Calculated properties

Task: estimate the PBE result for Ga₂PN (#115).
Answer: mass per unit volume 4.797 g/cm^3, nearest-neighbor distance averaged over all atoms 2.127 Å, unit-cell edge length a 3.566 Å, c-axis length 5.020 Å and average distance from the Ga site to its 4 nearest neighbors 2.187 Å

Task: estimate the HSE06@PBE result for Ba₂LaAg₅Se₆ (#12).
Answer: theoretical smallest valence-to-conduction band gap at the same k-point 2.163 eV

Q: What does PET-OMat-S (machine-learned potential) give for ordered Si₀.₅Sn₀.₅ (#69)?
A: The average volume per atom is 29.3 Å^3/atom.

Task: estimate the PBE result for PbAs2S4 (Pnma) (-1.5% uniaxial strain along [001]).
Answer: conduction-band effective mass 0.27 m0

Q: What does PBE give for Ba3ZrTi2O9 (Pmm2) (at 6 GPa)?
A: The theoretical band gap is 2.13 eV.

Q: What does SCAN give for PdCu₃As₂ (#115)?
A: The electronic DOS in a window of about ±0.2 eV centered on the Fermi energy is 0.328 states/eV per atom.

Q: What does SCAN give for In₂BN₃ (#156)?
A: The conduction-band effective mass is 0.10 m0.

Task: estimate the PBE result for InAs (#205).
Answer: average volume per atom 26.8 Å^3/atom
As measured, InAs (F-43m) has a volume of 27.79 Å³/atom (diffraction).

Task: estimate the r2SCAN result for ordered SrHf₀.₅Zr₀.₅O₃ (#87) (+1.6% isotropic strain within the (001) plane).
Answer: average volume per atom 14.1 Å^3/atom

Task: estimate the HSE06@PBE result for SiC (#187) (biaxially strained by +3.6% in the (0001) plane, cell otherwise fixed).
Answer: theoretical smallest valence-to-conduction band gap at the same k-point 2.312 eV
In experiments on unstrained SiC (cubic, F-43m), the smallest direct gap is 6.0 eV (300 K).

Task: estimate the PBEsol result for BaFe₂P₂ (#139).
Answer: average volume per atom 17.2 Å^3/atom
In the lab, it shows a volume of 18.35 Å³/atom (diffraction).

Q: What does HSE06 give for ordered Ge₀.₅Sn₀.₅O₂ (#5)?
A: The theoretical smallest valence-to-conduction band gap at the same k-point is 4.157 eV.

Q: What does PBEsol give for orthorhombic tridymite (SiO₂) (#20) (-0.8% isotropic strain within the (100) plane)?
A: The average volume per atom is 15.1 Å^3/atom.
In the lab, unstrained SiO2 (C2221) shows a volume of 15.08 Å³/atom (diffraction).

Q: What does PBE give for InGaP2 (R3m) (+2% biaxial strain in the (0001) plane, other dimensions held)?
A: The mh* (harmonic average over directions) is 0.130 m0, the E(ε) − E(0) is 8.685 meV/atom and the ⟨σ∥⟩ (tension positive) is 2.903 GPa.

Q: What does PET-OMat-S (machine-learned potential) give for Mg14MoGa (Amm2)?
A: The formation energy is 0.08 eV atom⁻¹.

Task: estimate the CHGNet 0.3.0 (machine-learned potential) result for ordered Ba₀.₅Sr₀.₅TiO₃ (#225) (ε_[111] = +1.5%, uniaxial) (remark: without LO-TO splitting).
Answer: highest phonon wavenumber at q = 0 (without LO–TO splitting) 756 cm⁻¹

Task: estimate the PBEsol result for HfZrCN (#10) (P2/m ordering, 67% unlike pairs).
Answer: average volume per atom 12.0 Å^3/atom

Task: estimate the PET-OMAD-S (machine-learned potential) result for Hg6Sn2Se7Te (Pm).
Answer: Hill shear modulus 16.31 GPa, VRH Young's modulus 43.28 GPa, ν (Hill average) 0.327, vL (polycrystal) 2.638 km s⁻¹, isotropic aggregate VS 1.339 km s⁻¹ and Debye temperature (elastic) 154.5 K

Q: What does MS2 give for HfTiNbN₃ (#164) (P3̄m1 ordering, 0% unlike pairs)?
A: The electronic DOS in a window of about ±0.4 eV centered on the Fermi energy is 0.388 states/eV per atom.

Q: What does r2SCAN+SOC give for AuInTe₂ (#166)?
A: The average volume per atom is 26.6 Å^3/atom.

Task: estimate the LDA result for orthorhombic NiGe (#62) (+1.5% isotropic strain within the (001) plane).
Answer: electronic DOS in a window of about ±0.2 eV centered on the Fermi energy 0.302 states/eV per atom

Task: estimate the LDA result for Pb₂CdBr₆ (#156).
Answer: mh* (harmonic average over directions) 0.786 m0, Hill shear modulus 9.08 GPa, VRH Young's modulus 23.89 GPa, elastic stiffness constant C11 39.39 GPa and elastic stiffness constant C12 18.84 GPa

Q: What does vdW-DF give for La₂YScO₆ (#156)?
A: The conduction-band effective mass is 1.43 m0.

Task: estimate the r2SCAN result for Ge₂Si (#119) (-1% isotropic strain within the (001) plane).
Answer: E(ε) − E(0) 2.370 meV/atom and ⟨σ∥⟩ (tension positive) -1.636 GPa

Task: estimate the SevenNet-l3i5 (machine-learned potential) result for ordered GeS₀.₇₅Se₁.₂₅ (#5) (-1% isotropic strain within the (001) plane).
Answer: E(ε) − E(0) 0.725 meV/atom and ⟨σ∥⟩ (tension positive) -0.419 GPa

Task: estimate the PBE result for Zr₄CN₃ (#47) (remark: doubtful: it includes the strain energy of another functional's geometry).
Answer: formation energy -1.58 eV atom⁻¹

Task: estimate the PBE+D3(BJ) result for Ag₇In₃ (#156).
Answer: average volume per atom 19.1 Å^3/atom

Q: What does HSE06@PBE give for cubic PbZrO₃?
A: The theoretical band gap is 3.50 eV.

Q: What does SCAN give for SnCdO2 (P4/nmm) (on the lattice of SnGeO2)?
A: The electronic DOS in a window of about ±0.2 eV centered on the Fermi energy is 0.551 states/eV per atom.

Task: estimate the optB88-vdW result for BeZnS₂ (#156).
Answer: elastic stiffness constant C13 37.70 GPa, elastic stiffness constant C33 180.6 GPa and elastic stiffness constant C44 30.70 GPa

Q: What does LAK give for beta-quartz GeO₂ (remark: doubtful: it includes the strain energy of another functional's geometry)?
A: The E − E(P63/mmc) is -75.79 meV/atom.

Task: estimate the RPBE result for Ba₂BiNbO₆ (#38) (remark: doubtful).
Answer: mh* (harmonic average over directions) 0.265 m0